compound, symmetry, case, theory, remark, result, experiment
CaAg2S2, P-3m1, at 10 GPa, DFT (PBEsol), -, hole eff. mass (directional harmonic avg.) 0.384 mₑ; median of the optical transition energies 5.060 eV, -
ScGe2SbTe5, P3m1, at 2 GPa, TASK, doubtful: the gap is so narrow that the bands may be inverted, me* 0.08 mₑ, -
PbZn3S4, R3m, on the lattice of PbZn3Se4, r2SCAN meta-GGA, -, hole eff. mass (directional harmonic avg.) 0.555 mₑ, -
Os3O6Br5Cl, Fmm2, "+2% uniaxial strain along [100], other dimensions held", rev-vdW-DF2, -, electronic density of states near the Fermi level (within about 0.4 eV) 0.706 states/eV per atom; energy relative to the unstrained structure 5.319 meV per atom; uniaxial normal stress (compression negative) 4.213 GPa, -
MnPt2Pd8, C2/m, spins ferromagnetic, DFT (PBEsol), -, average volume per atom 14.5 Å³ per atom, -
KInAs, C2/m, -, DFT (PBEsol), -, me* 0.16 mₑ, -
RuCo4Ni3, Pmmm, -, mBEEF, -, computed VBM–CBM gap 0.00 eV, -
Sn3GeTe4, P2/c, +3% uniaxial strain along [001], mBJ, doubtful: so small a gap may close between the k-points, photon energy at which the absorption coefficient reaches 10 μm⁻¹ 0.904 eV; power reflection coefficient at 589 nm 69.80 %; refractive index at 589 nm 3.618; imaginary part of the refractive index at 589 nm 5.156; refractive index at 193 nm 1.354; imaginary part of the refractive index at 193 nm 1.711, -
Mo5Ni2, C2/m, at 3 GPa, HISS, -, computed VBM–CBM gap 0.00 eV, -
Sn2Cd3S3Se2, R3m, -, HSE06 hybrid DFT, -, "mass per unit volume 4.589 g/cm^3; mean nearest-neighbor separation 2.650 Å; cell parameter a 4.250 Å; c lattice constant 57.52 Å; ⟨dNN⟩ (Sn site, 4-fold coordination) 2.837 Å", -
C10H4N4S4, P2_1/c, at 4 GPa, r2SCAN+D3(BJ), -, computed VBM–CBM gap 1.40 eV, "C10H4N4S4 (P21/c) at ambient pressure: optical gap 2.61 eV (powder, diffuse reflectance)"
Sr5Bi2OSe, P4/mmm, -, DFT (PBEsol), -, computed minimum vertical band gap 0.775 eV, -